DFT results

formula & space group & case & lab value & functional & remark & result \\
\hline
AgAuSn & F$\bar{4}$3m, cubic & - & - & r²SCAN+rVV10 & doubtful: it includes the strain energy of another functional's geometry & formation energy -0.05 eV/atom \\
TeSe3O & P1 & - & - & MACE-MPA-0 (machine-learned potential) & - & cell volume per atom 28.6 Å3/atom \\
HgF$_2$ (mercuric fluoride) & Fm$\bar{3}$m, cubic & - & volume = 14.17 Å³/atom (diffraction) & SOGGA & - & cell volume per atom 14.2 Å3/atom \\
Ba$_2$IrCu & R3m, rhombohedral & - & - & DFT (LDA) & - & mean density of states in a window of roughly ±0.2 eV centred on E$_F$ 0.426 states/eV per atom \\
Ni$_2$Co$_3$ & I4/mmm, tetragonal & - & - & PET-OMat-S (machine-learned potential) & - & C11 145.9 GPa; C12 251.7 GPa; C13 145.6 GPa; C33 305.9 GPa; C44 124.0 GPa \\
wurtzite boron nitride & - & +0.5% biaxial strain parallel to (11$\bar{2}$0) & BN (hexagonal (h-BN), P63/mmc): smallest direct gap = 6.45 eV (film, doped, 300 K, photocurrent excitation spectroscopy) & PBEsol+D3(BJ) & - & theoretical direct gap E$_g$,dir 8.154 eV \\
Pt$_2$AgAu$_5$ & I4/mmm, tetragonal & - & - & EAM (force field) & - & transverse sound velocity v$_t$ of the polycrystalline aggregate 1.350 km/s; Debye temperature from elastic constants 179.6 K \\
ZnCN2 & I-42d & - & - & r²SCAN+D3(BJ)-ATM & - & relative permittivity ε$_r$ (electronic contribution, averaged over directions) 3.467; zero-frequency electronic refractive index (directional average) 1.862; birefringence (n$_e$ − n$_o$) 0.445 \\
HfZr$_2$PbO$_8$ & I$\bar{4}$2m, tetragonal & - & - & DFT-PBEsol & - & relative permittivity ε$_r$ (electronic contribution, averaged over directions) 6.078; zero-frequency electronic refractive index (directional average) 2.465; birefringence (n$_e$ − n$_o$) -0.164 \\
HgPbF$_6$ & R$\bar{3}$, rhombohedral & - & - & vdW-DF2 & - & theoretical VBM–CBM gap 1.18 eV \\
SnHgS2 & P-3m1 & - & - & DFT-r2SCAN & - & CBM effective mass 0.33 m0 \\
In$_2$B$_2$AsBi$_3$ & C2, monoclinic & - & - & DFT-r2SCAN & - & mean density of states in a window of roughly ±0.2 eV centred on E$_F$ 0.025 states/eV per atom \\
Pt$_3$Se$_2$ & R32, rhombohedral & - & - & N12 & - & theoretical VBM–CBM gap 0.00 eV \\
PdInBi & P63mc & - & - & DFT-HSE06 & - & cell volume per atom 24.2 Å3/atom \\
RbMgSb & P4/nmm & - & - & DFT-r2SCAN & - & CBM effective mass 0.29 m0 \\
Hg3Zn3Se3STe2 & Cm & - & - & PET-OMat-S (machine-learned potential) & - & shear modulus (VRH average) 17.90 GPa; aggregate Young's modulus Y (VRH) 47.33 GPa; maximum zone-centre vibrational frequency of the computational cell 266.5 cm-1; energy of mixing ΔE$_{mix}$ (reference states: Hg$_3$Zn$_3$Se$_4$Te$_2$ and Hg$_3$Zn$_3$S$_4$Te$_2$, both in space group Cm) -3.352 meV/atom; ν$_H$ 0.322; v$_L$ (polycrystal) 3.257 km/s \\